First-principles data

W-Ru-Ir compound WRuIr2 in I4/mmm, no. 139
functional: MACE-MPA-0 (machine-learned potential)
Voigt–Reuss–Hill shear modulus: 236.7 GPa
Young's modulus (Voigt–Reuss–Hill average): 588.1 GPa
stiffness matrix element C11: 628.5 GPa
stiffness matrix element C12: 264.6 GPa
stiffness matrix element C13: 254.4 GPa
stiffness matrix element C33: 617.5 GPa

Fe-Ga compound Fe5Ga in Cmmm, no. 65, +1.6% (001) biaxial strain
functional: DFT (r2SCAN)
largest Ga–ligand distance in the first coordination shell: 2.989 Å
strain perpendicular to the (001) plane: -2.510 %

ordered InP0.6As0.4 in I-4m2, no. 119
functional: DFT-PBEsol
stiffness matrix element C33: 87.80 GPa
stiffness matrix element C44: 39.41 GPa
Poisson's ratio from the Hill-averaged bulk and shear moduli: 0.293
HV (empirical estimate): 4.506 GPa
aggregate compressional wave velocity VP: 4.459 km s⁻¹
transverse elastic wave velocity in the polycrystal: 2.413 km s⁻¹

La-Ti compound LaTi3 in P-6m2, no. 187
functional: r2SCAN+SOC
remark: doubtful
Fermi-surface average of vF: 2.473 10⁵ m/s

HfRu2Sb in P4/mmm
functional: DFT-PBEsol
lowest optical-branch frequency at the BZ center (negative for an imaginary mode): 101.9 cm⁻¹
basal-plane resistivity due to electron-phonon scattering at 300 K: 75.06 uOhm cm
phonon resistivity ρph parallel to c at T = 300 K: 23.93 uOhm cm
electron-phonon mass enhancement parameter λ: 0.411
mean free path le of conduction electrons at 300 K: 4.985 nm

Fe-Zn compound Fe3Zn in Pm-3m, no. 221
functional: optB86b-vdW
magnetic moment: 1.75 Bohr magnetons per atom

Ni-Ag compound Ni2Ag3 in R-3m, no. 166
functional: hybrid DFT (HSE06)
remark: doubtful
enthalpy of formation: 0.14 eV atom⁻¹

Zr-V-In compound Zr2VIn in P4/mmm, no. 123
functional: DFT (LDA)
electronic density of states near the Fermi level (within about 0.2 eV): 1.149 states/eV per atom
Fermi-surface average of vF: 2.622 10⁵ m/s

Pd-Zn-Al compound Pd3Zn2Al in Cmmm, no. 65
functional: PET-OMat-S (machine-learned potential)
enthalpy of formation: -0.67 eV atom⁻¹

GaGe2P in I-42d, no. 122
functional: N12
enthalpy of formation: -0.04 eV atom⁻¹

L12 TiCo3, +0.75% (001) biaxial strain
functional: DFT (r2SCAN)
remark: doubtful
electronic density of states near the Fermi level (within about 0.2 eV): 0.805 states/eV per atom
Fermi-surface average of vF: 2.845 10⁵ m/s
spin polarization ratio near the Fermi energy: -92.51 %
maximum spin magnetic moment on a single atom: 1.377 μB
strain energy: 0.316 meV atom⁻¹
avg. in-plane stress (+ = tension): 0.593 GPa

half-Heusler ScPdSb in F-43m, +1% biaxial strain in the (001) plane
functional: PET-OMat-S (machine-learned potential)
strain energy: 1.970 meV atom⁻¹
avg. in-plane stress (+ = tension): 1.448 GPa

monoclinic InTaO4, [100]–[010] shear strain: +2.25%
functional: DFT-PBEsol
strain energy: 1.365 meV atom⁻¹
shearing stress (τ): 1.611 GPa

hafnium zirconium boride (HfZr2B6) in P6/mmm, no. 191
functional: MACE-MPA-0 (machine-learned potential)
enthalpy of formation: -1.01 eV atom⁻¹

BN in Fmm2, no. 42, P = 2 GPa
functional: r2SCAN+rVV10
largest N–ligand distance in the first coordination shell: 1.442 Å
(V − V0)/V0: -4.196 %

Li2MgBr3Cl in Amm2
functional: PET-OMat-S (machine-learned potential)
bulk modulus K: 21 GPa

cobalt platinum silicide (CoPt3Si8) in Pm-3m, no. 221
functional: r2SCAN+rVV10
enthalpy of formation: -0.44 eV atom⁻¹

Sr-Zn-Ag compound SrZn2Ag3 in P6/mmm, no. 191, fixed SrMg2Ag3 cell
functional: DFT-PBEsol
electronic density of states near the Fermi level (within about 0.2 eV): 0.319 states/eV per atom
Drude plasma energy ħω_p averaged over directions: 6.049 eV
intraband plasma frequency ωp (E ∥ ab): 5.094 eV
ωp ∥ c: 7.608 eV
mean ρ0 × λ over crystal directions: 13.12 10⁻¹⁶ Ω m²
ab-plane ρ × λ: 16.94 10⁻¹⁶ Ω m²

Mg-Pt-Ga compound MgPt2Ga in I4/mmm, no. 139
functional: hybrid DFT (HSE06)
electronic density of states near the Fermi level (within about 0.2 eV): 0.175 states/eV per atom
Fermi-surface average of vF: 13.00 10⁵ m/s
Voigt–Reuss–Hill shear modulus: 67.86 GPa
Young's modulus (Voigt–Reuss–Hill average): 179.6 GPa
stiffness matrix element C11: 225.3 GPa
stiffness matrix element C12: 165.2 GPa

Ag2CuSbS4 in I-4, no. 82
functional: DFT (r2SCAN)
volume: 22.4 A^3/atom

WMo2SSe5 in Cm, no. 8
functional: rev-vdW-DF2
volume: 20.6 A^3/atom

TeBiBr in P3m1, no. 156
functional: PET-OMat-S+D3(BJ) (machine-learned potential)
lowest optical-branch frequency at the BZ center (negative for an imaginary mode): 76.80 cm⁻¹
average κL at 300 K: 2.124 W/(m·K)
lattice thermal conductivity perpendicular to the c axis at 300 K: 2.810 W/(m·K)
κph ∥ c at 300 K: 0.750 W/(m·K)
Tr(κL)/3 at 300 K with zero isotopic mass variance: 2.139 W/(m·K)
measured: thermal conductivity = 1.3 W/(m K) (295 K, less the electrons' part, experimental lattice part)

ZrPt2Se4Te2 in P-3m1, no. 164
functional: rVV10
electronic density of states near the Fermi level (within about 0.2 eV): 0.286 states/eV per atom
Voigt–Reuss–Hill shear modulus: 25.47 GPa
Young's modulus (Voigt–Reuss–Hill average): 64.29 GPa
stiffness matrix element C11: 120.9 GPa
stiffness matrix element C12: 37.13 GPa
stiffness matrix element C13: 24.32 GPa

TiNbCAs in P-6m2, no. 187
functional: SCAN
electronic density of states near the Fermi level (within about 0.2 eV): 0.263 states/eV per atom